Computed values

1. Bi2Sb2SeS3Te2, sheet: PBEsol (remark: without LO-TO splitting) highest zone-center phonon 243 cm-1
2. hexagonal MoSe4W (space group P-6m2), (0001) plane strained biaxially by +0.75%: GFN1-xTB (tight binding) energy relative to the unstrained cell 1.225 meV/atom, mean in-plane stress, positive in tension 1.320 GPa
3. trigonal CdHgSTe (space group P3m1), (0001) plane strained biaxially by +1.6%: PBEsol strain normal to the (0001) plane -1.297 %
4. monoclinic CrMn3Te4 (space group C2/m): PBE density of states at the Fermi level 0.464 states/eV per atom, spin polarisation near the Fermi level -68.23 %, largest spin moment on one atom 3.943 μB
5. rhombohedral C2NbTa (space group R-3m), (0001) plane strained biaxially by -1.5%: PBEsol density of states within about 0.2 eV of the Fermi level 0.340 states/eV per atom, mean Fermi velocity 7.495 10⁵ m/s
6. hexagonal MnSe (space group P63/mmc), (11-20) plane strained biaxially by +1.2%: MACE-MPA-0 (machine-learned potential) (remark: not the ground state) energy relative to the unstrained cell 1.707 meV/atom, mean in-plane stress, positive in tension 1.128 GPa
7. trigonal Al4C4Zr (space group P-3m1): SevenNet-0 (machine-learned potential) volume 12.0 Å³/atom
8. orthorhombic CN2Ta3 (space group Amm2), (001) plane strained biaxially by -1.5%: MACE-MPA-0 (machine-learned potential) energy relative to the unstrained cell 5.462 meV/atom, mean in-plane stress, positive in tension -5.231 GPa
9. Hf2S10Ti2Zr, 2D sheet, uniaxial strain ε_yy = +0.5%, y in-plane and ⊥ shortest lattice vector: PBEsol transverse strain in the plane -0.100 %
10. tetragonal GeN8Si5 (space group I-4), ε_[110] = +1.5%, uniaxial: GFN1-xTB (tight binding) electron effective mass 0.93 m_e
11. GeC (space group P63/mmc), at 1 GPa: LDA volume 15.1 Å³/atom
12. trigonal S3TeVW (space group P3m1), lattice fixed to that of WMoS3Te: PBEsol calculated band gap 0.00 eV
13. InAlO3 (space group R32), +1.5% uniaxial strain along [0001]: r2SCAN (remark: doubtful) hole mass (harmonic mean over directions) 1.734 m_e
14. orthorhombic IrMoO5 (space group Amm2): PET-OMat-S (machine-learned potential) volume 13.4 Å³/atom
15. monoclinic Pb2SeTe (space group Pm): PBE calculated band gap 0.58 eV [lab value: PbSe0.5Te0.5 (alloy, Fm-3m): band gap = 0.3 eV (300 K, optical gap)]
16. trigonal CSi (space group P3m1), applied [0001]–[1-100] shear of +3.38%: Vashishta (force field) energy relative to the unstrained cell 4.546 meV/atom, shear stress 4.128 GPa